Relaxed structures from a DFT study of Pb on Ti's site in BaTiO3 (P4mm)

They can include metastable forms and reference structures, such as a clean host or a free molecule. Learned potentials proposed many of the starting structures, and made any amorphous part.

A periodic cell (Ba12O36PbTi11), relaxed in r2SCAN with forces of up to 0.13 eV/Å left:
60
Lattice="-3.972 -7.944 -4.1134 3.972 -7.944 4.1134 -7.944 3.972 4.1134" pbc="T T T"
Ti -6.014 -5.96 -2.164
O -1.984 -11.926 -1.997
O -3.973 -9.954 -2.012
O -1.99 -8.069 -1.984
O -5.976 -7.951 -2.003
O -7.952 -5.951 -2.011
O -4.093 -5.957 -1.984
O -1.973 -3.849 -1.976
Ba -4.005 -7.972 0.006
Ba -7.945 -3.98 -0.042
Ba -3.991 -3.951 0
O -2.005 -13.9 0.103
O -5.961 -9.927 0.106
O -1.975 -9.946 0.112
O -9.927 -5.981 0.099
O -1.988 -5.961 0.148
O -5.974 -5.947 0.117
O -5.936 -1.987 0.1
O -1.981 -1.971 0.125
Ti -5.966 -9.933 1.996
Ti -1.998 -9.942 1.956
Ti -9.926 -6.004 1.952
Ti -5.971 -5.958 1.958
Ti -1.992 -5.96 2.031
Pb -9.933 -1.988 2.045
Ti -5.909 -1.987 1.951
Ti -1.968 -1.978 1.972
O -5.948 -11.933 2.078
O -2.002 -11.905 2.112
O -7.959 -9.931 2.088
O -3.956 -9.922 2.078
O 0.006 -9.907 2.095
O -5.951 -7.932 2.087
O -1.987 -7.939 2.117
O 1.992 -7.933 2.116
O -7.936 -5.98 2.108
O -3.963 -5.965 2.112
O 0.001 -5.959 2.107
O -5.934 -3.974 2.103
O -1.989 -3.978 2.115
O -7.826 -1.986 2.125
O -3.964 -1.993 2.107
O -5.933 0.012 2.093
O -5.96 -9.934 4.027
Ba -7.95 -7.941 4.073
Ba -3.975 -7.941 4.071
Ba -0.002 -7.944 4.083
Ba -7.925 -3.989 4.11
Ba -3.968 -3.959 4.089
Ba -0.017 -3.967 4.091
Ba -7.924 0.018 4.111
Ba -3.966 -0.009 4.088
O -1.989 -5.967 4.193
O -5.956 -5.935 4.217
O -5.952 -1.981 4.23
Ti -2.015 -5.962 6.067
Ti -5.977 -5.913 6.061
Ti -5.958 -1.985 6.068
O -3.954 -5.937 6.211
Ba -3.977 -3.976 8.187

A periodic cell (Ba12O36PbTi11, charge +2), relaxed in r2SCAN with forces of up to 0.16 eV/Å left:
60
Lattice="-3.972 -7.944 -4.1134 3.972 -7.944 4.1134 -7.944 3.972 4.1134" pbc="T T T"
Ti -6.177 -5.943 -2.092
O -2.013 -11.924 -2.007
O -3.968 -9.925 -2.002
O -2.062 -8.025 -1.969
O -3.369 -7.212 -2.023
O -5.958 -7.905 -1.942
Ba -3.993 -11.882 -0.005
Ba -7.937 -7.943 -0.003
Ba -0.02 -7.924 -0.012
Ba -7.955 -3.948 -0.028
Ba 0.002 -3.911 0.008
O -5.963 -9.926 0.139
O -9.961 -5.984 0.068
O -5.919 -5.93 0.067
O -2.018 -5.918 0.115
Ba -3.973 -3.876 0.076
O -5.918 -1.963 0.099
O -1.91 -13.906 0.198
O -1.984 -9.962 0.152
Ba -4.026 -8.031 0.229
O -1.981 -1.926 0.154
Ti -9.956 -6.082 1.912
Ti -5.869 -1.951 1.94
Ti -6.013 -9.954 2.008
Ti -1.99 -9.905 1.986
Ti -5.936 -5.913 1.953
Ti -1.96 -5.886 2.039
Ti -1.932 -1.889 1.986
Pb -9.812 -1.793 2.037
O -3.997 -13.847 2.086
O -3.937 -9.986 2.133
O -7.975 -9.912 2.073
O 0.007 -9.84 2.091
O -6.006 -7.886 2.098
O -1.994 -7.939 2.115
O 1.964 -7.898 2.061
O -8.038 -5.866 2.071
O -4.001 -5.933 2.109
O -0.007 -5.941 2.107
O -1.974 -3.979 2.118
O -5.944 -3.948 2.091
O -7.791 -1.964 2.128
O -3.951 -1.958 2.118
O -5.924 0.046 2.076
O -1.829 -11.993 2.159
O 1.856 -11.708 2.159
Ba -7.988 -7.89 4.02
Ba -3.965 -7.91 4.021
O -5.99 -9.888 4.061
Ba -0.003 -7.915 4.073
Ba -3.97 -3.929 4.055
O -5.999 -5.902 4.171
O -1.995 -5.945 4.165
O -5.961 -1.946 4.217
Ti -2.099 -5.972 6.042
Ti -6.049 -5.843 5.995
Ti -5.97 -1.979 6.028
O -3.983 -5.97 6.139
O -2.009 -3.978 6.195
Ba -4.026 -4.015 8.023

A periodic cell (Ba12O36PbTi11, charge -2), relaxed in r2SCAN with forces of up to 0.26 eV/Å left:
60
Lattice="-3.972 -7.944 -4.1134 3.972 -7.944 4.1134 -7.944 3.972 4.1134" pbc="T T T"
Ti -6.044 -5.92 -2.167
O -1.983 -11.97 -1.982
O -2.02 -8.214 -1.928
O -4.271 -5.999 -1.858
O -1.909 -3.694 -1.885
Ba -3.999 -7.96 -0.012
Ba -0.02 -7.952 -0.02
Ba -7.951 -3.972 -0.048
Ba -3.971 -3.955 -0.013
Ba -0.021 -3.971 -0.012
O -2 -13.897 0.076
O -1.948 -9.999 0.107
O -9.939 -6.004 0.065
O -6.038 -5.948 0.13
O -5.937 -2.014 0.06
O -1.986 -1.925 0.127
O -1.982 -6.013 0.257
Ti -5.906 -1.941 1.934
Ti -6.018 -9.885 1.965
O -3.926 -9.919 2.002
Ti -2.037 -9.912 1.96
O -5.968 -7.958 2.045
Ti -9.921 -6.031 1.951
Ti -5.972 -5.923 1.964
Pb -9.961 -1.975 1.996
Ti -1.981 -1.946 2.009
O -2.037 -11.917 2.111
O 0.012 -9.897 2.087
O -1.987 -7.99 2.143
O 2.005 -7.892 2.13
O -7.947 -6.028 2.115
O -3.993 -6.015 2.132
O 0.005 -5.974 2.129
Ti -2.013 -5.938 2.063
O -5.909 -4.034 2.091
O -2.014 -4.026 2.119
O -0.022 -2.072 2.074
O -3.954 -2.039 2.102
O -5.94 -0.026 2.074
O -2.052 -0.036 2.102
O -4.028 1.974 2.117
O -7.7 -2.075 2.185
O -5.881 -10.007 3.788
Ba 3.953 -7.951 4.093
Ba -7.961 -7.946 4.088
Ba -3.989 -7.946 4.072
Ba -0.009 -7.947 4.096
Ba -3.981 -3.955 4.077
Ba -0.031 -3.956 4.091
O -1.976 -1.997 4.101
Ba -3.974 -0.009 4.067
O -1.998 -6.009 4.186
O -5.971 -5.943 4.196
O -5.94 -1.985 4.236
Ti -6.01 -5.893 6.084
Ti -2.024 -5.917 6.072
O -1.974 -4.022 6.113
Ti -5.992 -1.991 6.082
O -3.929 -5.894 6.203
O -3.977 -1.989 6.163

A periodic cell (Ba12O36PbTi11, charge -1, atomic moments summing to 1 μB), relaxed in r2SCAN with forces of up to 0.28 eV/Å left:
60
Lattice="-3.972 -7.944 -4.1134 3.972 -7.944 4.1134 -7.944 3.972 4.1134" pbc="T T T"
Ti -6.032 -5.926 -2.173
O -1.986 -11.954 -1.998
O -2.007 -8.152 -1.97
O -7.974 -5.968 -2.005
O -4.181 -5.989 -1.947
Ba -7.945 -3.978 -0.051
Ba -0.036 -11.915 -0.038
O -5.955 -9.94 0.042
Ba -4.007 -7.965 -0.002
Ba -0.016 -7.958 -0.012
Ba -3.984 -3.958 -0.004
Ba -0.016 -3.962 -0.016
O -2.009 -13.903 0.083
O -1.968 -9.972 0.11
O -9.937 -6 0.075
O -5.999 -5.955 0.114
O -5.932 -2.009 0.073
O -1.99 -1.965 0.122
O -1.989 -5.993 0.217
Ti -9.929 -6.02 1.949
Ti -5.908 -1.947 1.936
Ti -6.015 -9.893 1.986
Ti -2.04 -9.914 1.961
Ti -5.975 -5.924 1.951
Pb -9.945 -1.993 2.028
Ti -1.98 -1.952 1.991
O -2.016 -11.924 2.113
O -3.943 -9.928 2.053
O 0.013 -9.911 2.087
O -5.96 -7.961 2.069
O -1.987 -7.982 2.134
O 1.999 -7.92 2.116
O -7.942 -6.013 2.105
O -3.979 -6.003 2.13
O 0.007 -5.971 2.117
Ti -2.019 -5.937 2.055
O -5.925 -4.022 2.095
O -2 -4.018 2.124
O -0.015 -2.051 2.085
O -7.757 -2.049 2.145
O -3.96 -2.03 2.106
O -5.933 -0.026 2.083
O -2.026 -0.036 2.103
O 2.029 -11.727 2.158
O -5.946 -9.968 3.907
Ba 3.941 -7.959 4.08
Ba -3.98 -7.941 4.077
Ba -0.004 -7.945 4.09
Ba -3.979 -3.957 4.083
Ba -0.022 -3.956 4.097
Ba -3.966 -0.009 4.074
O -1.99 -5.992 4.188
O -5.973 -5.942 4.198
O -5.953 -1.988 4.231
Ti -6.015 -5.914 6.066
Ti -2.031 -5.928 6.074
Ti -5.998 -1.993 6.074
O -3.939 -5.924 6.203
O -1.975 -4.018 6.16
O -3.979 -1.995 6.176

A periodic cell (Ba12O36PbTi11, charge +1, atomic moments summing to 0.9 μB), relaxed in r2SCAN with forces of up to 0.21 eV/Å left:
60
Lattice="-3.972 -7.944 -4.1134 3.972 -7.944 4.1134 -7.944 3.972 4.1134" pbc="T T T"
Ti -6.158 -5.93 -2.072
Pb -2.054 -5.733 -2.094
O -1.987 -11.942 -1.998
O -3.955 -9.994 -2.002
O -1.945 -8.108 -1.973
O -3.307 -7.513 -2.035
O -7.952 -5.91 -2.016
O -5.913 -7.883 -1.921
Ba -3.987 -11.879 -0.002
Ba -0.048 -7.906 -0.027
Ba -7.973 -3.933 -0.015
Ba -0.026 -3.915 -0.003
O -5.953 -9.915 0.091
O -5.904 -5.912 0.065
Ba -3.96 -3.853 0.088
O -5.937 -1.967 0.1
O -1.888 -13.894 0.216
O -1.97 -9.969 0.156
O -2.019 -5.955 0.215
O -1.984 -1.89 0.188
Ba -4.021 -8.006 0.26
Ti -9.952 -6.1 1.898
Ti -6.019 -9.955 2.01
Ti -1.994 -9.902 1.994
Ti -5.949 -5.91 1.958
Ti -5.946 -1.942 1.95
Ti -1.931 -1.879 2.027
O -3.926 -9.983 2.111
O 0.013 -9.851 2.095
O -6.008 -7.881 2.082
O 1.947 -7.864 2.063
O -8.012 -5.909 2.054
O -4.014 -5.93 2.14
Ti -1.968 -5.88 2.065
O 0.003 -5.927 2.131
O -1.991 -3.972 2.135
O -5.965 -3.938 2.088
O -7.871 -1.954 2.088
O -3.973 -1.941 2.116
O -5.952 0.046 2.075
O -1.824 -11.979 2.168
O 2.047 -11.589 2.215
O -1.989 -7.958 2.151
O -5.978 -9.913 3.943
Ba -7.988 -7.885 4.01
Ba -3.976 -3.913 4.043
Ba -3.987 -7.915 4.051
Ba -0.004 -7.916 4.095
O -6.016 -5.888 4.145
Ba -3.963 -0.003 4.095
O -1.984 -5.954 4.178
O -5.998 -1.938 4.193
O -5.991 1.945 4.165
Ti -2.099 -5.958 6.046
Ti -6.062 -5.822 5.976
Ti -5.988 -1.974 6.012
O -3.954 -5.892 6.114
O -4.01 -1.97 6.143
O -1.983 -3.973 6.165
Ba -4.037 -3.998 7.984

A periodic cell (Ba26O78PbTi25), relaxed in r2SCAN with forces of up to 0.12 eV/Å left:
130
Lattice="11.9159 3.972 0 0 11.9159 -4.1134 3.972 0 12.3402" pbc="T T T"
O 5.984 13.898 -4.015
Ti 1.986 9.873 -2.176
Ti 5.954 9.932 -2.166
Ti 9.92 9.931 -2.167
Ti 9.941 13.901 -2.171
O 1.987 7.934 -2.012
O 5.965 7.938 -2.015
O 3.985 9.905 -2.02
O 7.95 9.917 -2.014
O 11.916 9.927 -2.012
O 1.986 11.788 -1.985
O 5.983 11.902 -2.014
O 9.923 11.909 -2.014
O 7.957 13.892 -2.006
O 11.905 13.876 -2.019
O 1.983 1.985 -0.086
Ba 3.986 3.982 -0.054
Ba 11.899 7.956 -0.054
Ba 7.94 3.97 -0.048
Ba 3.981 7.949 -0.037
Ba 7.931 7.95 -0.042
Ba 4.004 11.89 0.002
Ba 7.946 11.912 -0.026
Ba 11.904 11.918 -0.036
O 1.985 5.983 0.098
O 5.959 5.96 0.105
O 9.902 5.959 0.088
O 1.988 9.915 0.121
O 5.96 9.93 0.112
O 9.925 9.93 0.105
O 9.929 13.901 0.112
Ti 6.015 1.985 1.943
Ti 1.979 6.012 1.94
Ti 5.941 5.957 1.948
Ti 9.87 5.956 1.934
Ti 9.925 9.924 1.949
Pb 1.985 1.986 2.048
Ti 1.984 9.938 1.955
Ti 5.961 9.922 1.961
Ti 9.922 13.891 1.959
O 4.1 1.985 2.13
O 5.984 3.984 2.1
O 9.904 3.961 2.095
O 1.987 4.099 2.13
O 3.984 5.984 2.099
O 7.934 5.967 2.105
O 11.786 5.96 2.127
O 5.966 7.95 2.103
O 1.988 7.958 2.117
O 9.905 7.957 2.097
O 3.974 9.932 2.106
O 7.941 9.94 2.104
O 11.905 9.956 2.098
O 5.957 11.915 2.112
O 9.923 11.922 2.105
O 11.918 13.904 2.105
Ba 11.885 3.944 4.113
Ba 4 3.993 4.117
Ba 7.941 3.968 4.094
Ba 3.974 7.948 4.086
Ba 7.937 7.944 4.084
Ba 11.883 7.969 4.113
Ba 3.982 11.913 4.086
Ba 7.939 11.915 4.082
Ba 11.911 11.919 4.084
O 5.977 1.984 4.247
O 5.957 5.958 4.227
O 9.91 5.957 4.237
O 5.959 9.916 4.218
O 9.928 9.929 4.226
O 13.901 9.944 4.234
O 9.94 13.897 4.216
O 13.904 13.901 4.224
O 1.983 1.985 4.271
Ti 5.96 1.981 6.091
Ti 5.958 5.961 6.074
Ti 9.921 5.952 6.072
Ti 13.899 5.958 6.142
Ti 5.952 9.926 6.064
Ti 9.924 9.929 6.07
Ti 13.898 9.93 6.067
Ti 9.924 13.898 6.06
Ti 13.894 13.898 6.063
O 3.968 1.986 6.231
O 7.95 1.987 6.229
O 5.958 3.974 6.223
O 9.93 3.972 6.222
O 13.902 3.974 6.231
O 3.973 5.956 6.217
O 7.944 5.957 6.225
O 11.918 5.957 6.227
O 5.959 7.938 6.213
O 9.93 7.945 6.221
O 13.9 7.941 6.229
O 3.974 9.928 6.215
O 7.948 9.928 6.218
O 11.917 9.928 6.217
O 5.958 11.896 6.193
O 9.933 11.913 6.219
O 13.903 11.916 6.221
O 11.924 13.9 6.209
Ba 3.98 3.972 8.197
Ba 7.939 3.965 8.195
Ba 11.906 3.965 8.197
Ba 3.963 7.931 8.186
Ba 7.948 7.935 8.188
Ba 11.908 7.946 8.197
Ba 3.956 11.902 8.171
Ba 7.957 11.903 8.175
Ba 11.924 11.909 8.187
O 5.96 1.984 8.336
O 5.958 5.968 8.327
O 9.926 5.956 8.334
O 13.89 5.957 8.313
O 5.957 9.905 8.321
O 9.932 9.929 8.33
O 13.9 9.925 8.333
O 13.901 13.901 8.328
Ti 5.955 1.979 10.216
Ti 5.956 5.943 10.17
Ti 9.928 5.962 10.174
Ti 13.896 5.957 10.176
O 3.95 1.984 10.299
O 7.965 1.983 10.305
O 5.958 3.989 10.306
O 9.931 3.97 10.329
O 13.902 3.973 10.324
O 7.946 5.957 10.328
O 11.915 5.954 10.316
O 13.902 7.938 10.325

A periodic cell (Ba26O78PbTi25, charge -2), relaxed in r2SCAN with forces of up to 0.10 eV/Å left:
130
Lattice="11.9159 3.972 0 0 11.9159 -4.1134 3.972 0 12.3402" pbc="T T T"
O 5.996 13.889 -4.056
Ti 1.989 9.85 -2.207
Ti 5.95 9.94 -2.176
Ti 9.92 9.938 -2.163
Ti 9.946 13.913 -2.179
O 0.009 5.923 -2.016
O 1.998 7.872 -2.014
O 5.979 7.909 -2.023
O 4.016 9.852 -2.046
O 7.965 9.884 -2.023
O 6.022 11.858 -2.041
O 9.933 11.875 -2.022
O 11.906 13.831 -2.045
O 8.008 13.857 -2.004
O 2.011 11.619 -1.91
O 2.034 1.941 -0.34
Ba 3.982 3.963 -0.065
Ba 7.943 3.961 -0.064
Ba 7.931 7.949 -0.051
Ba 11.916 7.943 -0.064
O 9.913 5.952 0.044
Ba 3.988 7.941 -0.045
Ba 4.002 11.902 -0.014
Ba 7.948 11.912 -0.028
Ba 11.908 11.913 -0.048
O 5.961 5.948 0.073
O 1.992 5.965 0.06
O 1.996 9.872 0.132
O 5.962 9.925 0.089
O 9.939 9.92 0.086
O 9.959 13.9 0.1
Ti 6.038 1.99 1.928
Ti 5.942 5.947 1.932
Ti 1.979 6.028 1.919
Ti 9.849 5.957 1.91
Ti 9.929 9.919 1.937
Pb 1.985 1.982 1.991
Ti 1.987 9.926 1.958
Ti 5.962 9.914 1.953
Ti 9.931 13.886 1.956
O 9.882 3.928 2.065
O 6.015 3.988 2.067
O 4.017 6.021 2.075
O 7.899 5.972 2.113
O 2 7.994 2.146
O 5.986 7.96 2.077
O 9.882 7.972 2.069
O 3.995 9.936 2.095
O 7.955 9.952 2.089
O 11.9 9.979 2.073
O 5.965 11.899 2.089
O 9.931 11.922 2.09
O 7.988 13.901 2.103
O 11.928 13.906 2.098
O 13.906 15.877 2.141
O 4.263 1.952 2.21
O 2.021 4.26 2.238
O 11.619 5.949 2.228
Ba 4.007 3.971 4.104
Ba 7.942 3.956 4.092
Ba 11.907 3.951 4.094
Ba 3.985 7.941 4.082
Ba 7.94 7.938 4.077
Ba 11.905 7.951 4.095
Ba 3.99 11.9 4.077
Ba 7.946 11.911 4.066
Ba 11.918 11.917 4.082
O 5.956 5.949 4.21
O 5.971 9.889 4.187
O 9.943 9.919 4.212
O 9.977 13.891 4.195
O 13.92 13.897 4.231
O 6.027 1.977 4.256
O 9.87 5.951 4.258
O 13.905 9.984 4.264
O 1.982 1.981 4.381
Ti 5.959 9.935 6.048
Ti 5.964 1.971 6.126
Ti 9.933 5.942 6.076
Ti 5.97 5.956 6.064
Ti 9.935 9.92 6.065
Ti 13.909 9.92 6.078
O 5.969 11.86 6.113
Ti 9.915 13.893 6.051
Ti 13.895 13.884 6.072
O 3.983 1.983 6.236
O 5.966 3.981 6.206
O 9.941 3.968 6.216
Ti 13.907 5.948 6.173
O 3.978 5.952 6.216
O 7.937 5.951 6.232
O 11.895 5.955 6.244
O 5.969 7.924 6.192
O 9.935 7.947 6.217
O 13.902 7.96 6.249
O 3.991 9.922 6.211
O 7.961 9.923 6.208
O 11.916 9.926 6.216
O 9.943 11.902 6.211
O 13.915 11.922 6.24
O 11.95 13.896 6.203
O 5.99 1.97 8.2
Ba 3.988 3.97 8.188
Ba 7.948 3.956 8.18
Ba 11.915 3.955 8.2
Ba 3.974 7.926 8.172
Ba 7.956 7.929 8.172
Ba 11.909 7.943 8.199
Ba 3.982 11.9 8.159
Ba 7.954 11.907 8.162
Ba 11.927 11.904 8.18
O 9.924 5.945 8.331
O 5.961 5.967 8.306
O 13.882 5.953 8.323
O 5.97 9.892 8.271
O 9.939 9.918 8.31
O 13.909 9.92 8.333
O 13.918 13.894 8.309
O 3.961 1.971 10.234
Ti 5.936 1.994 10.173
O 8.009 1.972 10.231
O 5.97 3.971 10.238
Ti 5.961 5.946 10.16
Ti 9.93 5.961 10.177
Ti 13.895 5.954 10.186
O 9.942 3.958 10.324
O 13.925 3.969 10.334
O 7.955 5.927 10.322
O 11.922 5.937 10.308
O 13.92 7.918 10.332

A periodic cell (Ba26O78PbTi25, charge -1, atomic moments summing to 1 μB), relaxed in r2SCAN with forces of up to 0.13 eV/Å left:
130
Lattice="11.9159 3.972 0 0 11.9159 -4.1134 3.972 0 12.3402" pbc="T T T"
O 5.989 13.894 -4.033
Ti 1.985 9.866 -2.189
Ti 5.951 9.933 -2.171
Ti 9.917 9.932 -2.163
Ti 9.937 13.901 -2.173
O 1.986 7.907 -2.011
O 5.965 7.929 -2.016
O 3.995 9.883 -2.031
O 7.952 9.904 -2.015
O 11.914 9.917 -2.011
O 1.984 11.705 -1.957
O 6.001 11.884 -2.024
O 9.921 11.897 -2.013
O 7.976 13.88 -1.999
O 11.898 13.855 -2.03
O 1.991 1.975 -0.214
Ba 3.979 3.979 -0.055
Ba 7.936 3.968 -0.051
Ba 11.896 7.958 -0.054
Ba 3.978 7.949 -0.037
Ba 7.924 7.952 -0.042
Ba 3.997 11.897 -0.003
Ba 7.948 11.914 -0.023
Ba 11.901 11.919 -0.038
O 1.981 5.983 0.079
O 5.953 5.958 0.093
O 9.894 5.961 0.065
O 1.986 9.899 0.129
O 5.956 9.931 0.103
O 9.924 9.93 0.099
O 9.937 13.905 0.11
Ti 6.021 1.985 1.937
Ti 1.976 6.023 1.929
Ti 5.939 5.956 1.944
Ti 9.856 5.955 1.922
Ti 9.919 9.926 1.947
Pb 1.981 1.987 2.018
Ti 1.982 9.938 1.959
Ti 5.956 9.923 1.959
Ti 9.921 13.893 1.961
O 5.992 3.989 2.087
O 9.889 3.951 2.083
O 3.99 6.004 2.091
O 7.91 5.973 2.11
O 1.985 7.979 2.132
O 5.966 7.955 2.094
O 9.885 7.97 2.086
O 3.977 9.936 2.105
O 7.936 9.949 2.1
O 11.891 9.971 2.088
O 5.955 11.909 2.105
O 9.92 11.926 2.103
O 11.915 13.908 2.104
O 4.179 1.974 2.163
O 1.989 4.182 2.168
O 11.699 5.966 2.159
Ba 3.997 3.987 4.111
Ba 7.934 3.967 4.094
Ba 11.889 3.951 4.105
Ba 3.97 7.949 4.086
Ba 7.931 7.942 4.08
Ba 11.885 7.963 4.107
Ba 3.974 11.912 4.088
Ba 7.937 11.918 4.075
Ba 11.911 11.922 4.084
O 5.948 5.956 4.221
O 9.889 5.957 4.244
O 5.957 9.908 4.208
O 9.929 9.926 4.22
O 13.896 9.96 4.245
O 9.949 13.897 4.211
O 13.903 13.901 4.23
O 1.976 1.986 4.336
O 5.993 1.981 4.261
Ti 5.955 1.981 6.116
Ti 5.955 5.962 6.07
Ti 9.918 5.95 6.074
Ti 5.949 9.934 6.062
Ti 9.923 9.927 6.066
Ti 13.896 9.928 6.071
Ti 9.913 13.899 6.061
Ti 13.889 13.896 6.068
O 3.97 1.988 6.242
O 7.959 1.99 6.226
O 5.955 3.981 6.219
O 9.927 3.972 6.221
O 13.896 3.968 6.249
O 3.97 5.955 6.218
O 7.936 5.958 6.227
O 11.899 5.959 6.242
Ti 13.894 5.956 6.159
O 5.956 7.932 6.205
O 9.927 7.946 6.219
O 13.894 7.954 6.245
O 3.972 9.926 6.217
O 7.949 9.925 6.212
O 11.912 9.93 6.218
O 5.958 11.876 6.161
O 9.933 11.909 6.216
O 13.902 11.919 6.231
O 11.929 13.9 6.21
Ba 3.974 3.975 8.198
Ba 7.936 3.965 8.19
Ba 11.901 3.96 8.203
Ba 3.959 7.927 8.181
Ba 7.948 7.931 8.18
Ba 11.901 7.949 8.202
Ba 3.96 11.904 8.168
Ba 7.95 11.904 8.167
Ba 11.928 11.908 8.187
O 5.965 1.98 8.281
O 5.953 5.968 8.323
O 9.919 5.955 8.335
O 13.877 5.959 8.324
O 5.956 9.894 8.299
O 9.932 9.927 8.321
O 13.896 9.926 8.336
O 13.904 13.9 8.321
Ti 5.93 1.996 10.205
Ti 5.951 5.953 10.17
Ti 9.919 5.96 10.177
Ti 13.883 5.958 10.184
O 3.95 1.982 10.273
O 7.981 1.98 10.277
O 5.957 3.981 10.278
O 9.931 3.972 10.331
O 13.904 3.976 10.333
O 7.942 5.946 10.328
O 11.909 5.952 10.315
O 13.903 7.935 10.333

A periodic cell (Ba12O36PbTi11), relaxed in HSE06 with forces of up to 0.18 eV/Å left:
60
Lattice="-3.972 -7.944 -4.1134 3.972 -7.944 4.1134 -7.944 3.972 4.1134" pbc="T T T"
Ti -6.014 -5.96 -2.181
O -1.983 -11.924 -1.992
O -3.975 -9.958 -2.005
O -1.983 -8.071 -1.967
O -5.979 -7.952 -1.999
O -7.943 -5.951 -2.008
O -4.093 -5.956 -1.964
O -1.966 -3.846 -1.96
Ba -7.949 -3.978 -0.067
Ba -4.012 -7.976 -0.007
Ba -3.998 -3.951 -0.014
O -2.009 -13.9 0.132
O -5.961 -9.927 0.14
O -1.973 -9.947 0.14
O -9.926 -5.986 0.125
O -5.977 -5.947 0.146
O -5.933 -1.987 0.127
O -1.986 -5.96 0.151
O -1.98 -1.971 0.156
Ti -2 -9.943 1.936
Ti -9.933 -6.004 1.931
Ti -5.975 -5.959 1.94
Ti -5.914 -1.987 1.931
Ti -5.972 -9.935 1.978
Ti -1.999 -5.962 1.988
Pb -9.933 -1.987 2.038
Ti -1.974 -1.98 1.956
O -5.946 -11.934 2.078
O -2.005 -11.901 2.116
O -7.959 -9.932 2.091
O -3.951 -9.921 2.079
O 0.013 -9.903 2.102
O -5.949 -7.931 2.089
O -1.987 -7.936 2.117
O 1.994 -7.933 2.123
O -7.933 -5.983 2.114
O -3.96 -5.965 2.115
O -0.001 -5.959 2.112
O -5.934 -3.974 2.107
O -1.99 -3.98 2.118
O -7.824 -1.985 2.143
O -3.966 -1.994 2.113
O -5.931 0.014 2.097
O -5.955 -9.934 4.038
Ba -3.975 -7.942 4.046
Ba -7.947 -7.947 4.056
Ba -0.009 -7.943 4.067
Ba -7.925 -3.994 4.099
Ba -3.964 -3.958 4.068
Ba -0.023 -3.964 4.075
Ba -7.922 0.025 4.1
Ba -3.964 -0.012 4.068
O -1.988 -5.967 4.209
O -5.955 -5.93 4.246
O -5.953 -1.982 4.262
Ti -2.013 -5.963 6.035
Ti -5.979 -5.914 6.045
Ti -5.964 -1.985 6.055
O -3.941 -5.934 6.215
Ba -3.971 -3.972 8.171

A periodic cell (Ba12O36PbTi11, charge -1, net moment 1 μB), relaxed in HSE06 with forces of up to 0.15 eV/Å left:
60
Lattice="-3.972 -7.944 -4.1134 3.972 -7.944 4.1134 -7.944 3.972 4.1134" pbc="T T T"
Ti -6.029 -5.924 -2.191
O -1.983 -11.958 -1.981
O -1.998 -8.171 -1.956
O -7.966 -5.969 -1.998
O -4.193 -5.987 -1.94
Ba -7.959 -3.978 -0.081
Ba -4.025 -7.974 -0.017
Ba -3.994 -3.949 -0.026
O -2.013 -13.903 0.108
O -1.967 -9.972 0.137
O -5.956 -9.938 0.088
O -9.937 -6.011 0.103
O -6.001 -5.952 0.14
O -5.925 -2.009 0.097
O -1.989 -5.988 0.229
O -1.986 -1.968 0.155
Ti -2.043 -9.91 1.941
Ti -9.938 -6.021 1.924
Ti -5.986 -5.92 1.936
Ti -5.915 -1.944 1.917
Ti -6.027 -9.887 1.987
Ti -2.025 -5.932 2.026
Pb -9.946 -1.996 2.006
Ti -1.985 -1.95 1.974
O -2.021 -11.921 2.115
O -7.947 -9.938 2.071
O -3.93 -9.926 2.057
O 0.02 -9.901 2.093
O -5.952 -7.961 2.067
O -1.992 -7.979 2.136
O 2.007 -7.92 2.134
O -7.935 -6.019 2.113
O -3.974 -6.003 2.13
O 0.01 -5.975 2.121
O -5.922 -4.028 2.092
O -2.006 -4.023 2.13
O -0.017 -2.054 2.095
O -3.957 -2.033 2.115
O -5.923 -0.028 2.08
O -2.029 -0.046 2.11
O 2.029 -11.712 2.17
O -7.742 -2.043 2.154
O -5.942 -9.967 3.913
Ba -3.992 -7.939 4.046
Ba -7.966 -7.941 4.052
Ba -0.011 -7.94 4.068
Ba -7.944 -3.995 4.093
Ba -3.982 -3.953 4.074
Ba -0.04 -3.955 4.078
Ba -7.941 0.019 4.091
Ba -3.977 -0.012 4.063
O -1.994 -5.995 4.213
O -5.969 -5.933 4.22
O -5.954 -1.993 4.258
Ti -6.021 -5.916 6.039
Ti -2.031 -5.925 6.047
Ti -6.008 -1.994 6.054
O -3.925 -5.928 6.214
O -1.969 -4.026 6.165
Ba -3.989 -3.984 8.167

A periodic cell (Ba12O36PbTi11, charge -2), relaxed in HSE06 with forces of up to 0.12 eV/Å left:
60
Lattice="-3.972 -7.944 -4.1134 3.972 -7.944 4.1134 -7.944 3.972 4.1134" pbc="T T T"
Ti -6.046 -5.917 -2.182
O -1.982 -11.977 -1.97
O -2.001 -8.24 -1.912
O -4.294 -6.002 -1.853
O -1.919 -3.673 -1.875
Ba -7.959 -3.971 -0.08
O -5.942 -9.943 0.014
Ba -4.018 -7.971 -0.019
Ba -3.99 -3.948 -0.021
O -2.003 -13.899 0.103
O -1.948 -9.997 0.134
O -9.938 -6.01 0.09
O -5.929 -2.012 0.08
O -6.041 -5.947 0.153
O -1.985 -1.934 0.162
O -1.982 -6.007 0.272
Ti -2.043 -9.911 1.942
Ti -9.93 -6.03 1.931
Ti -5.984 -5.917 1.946
Ti -5.909 -1.94 1.915
Ti -6.033 -9.878 1.968
O -3.915 -9.916 2.011
O -5.955 -7.96 2.043
Ti -2.021 -5.934 2.041
Pb -9.955 -1.986 1.983
Ti -1.987 -1.94 1.998
O -2.038 -11.913 2.12
O 0.016 -9.887 2.094
O -1.989 -7.989 2.147
O 2.01 -7.891 2.148
O -7.937 -6.039 2.122
O -3.986 -6.015 2.137
O 0.01 -5.975 2.131
O -5.904 -4.041 2.094
O -2.01 -4.031 2.126
O -0.019 -2.071 2.08
O -3.946 -2.045 2.114
O -5.921 -0.03 2.074
O -2.055 -0.045 2.11
O -4.03 1.976 2.128
O -7.673 -2.07 2.199
O -5.888 -10.008 3.777
Ba -7.97 -7.936 4.047
Ba -3.996 -7.937 4.044
Ba -0.006 -7.938 4.078
Ba -7.955 -3.991 4.082
Ba -3.979 -3.954 4.072
Ba -0.036 -3.949 4.076
Ba -7.949 0.019 4.086
Ba -3.976 -0.012 4.062
O -1.996 -6.011 4.205
O -5.973 -5.934 4.213
O -5.942 -1.989 4.267
Ti -2.031 -5.917 6.046
Ti -6.019 -5.895 6.053
O -1.965 -4.033 6.114
Ti -6.003 -1.991 6.067
O -3.919 -5.898 6.216
O -3.973 -1.989 6.163
Ba -3.991 -3.982 8.167
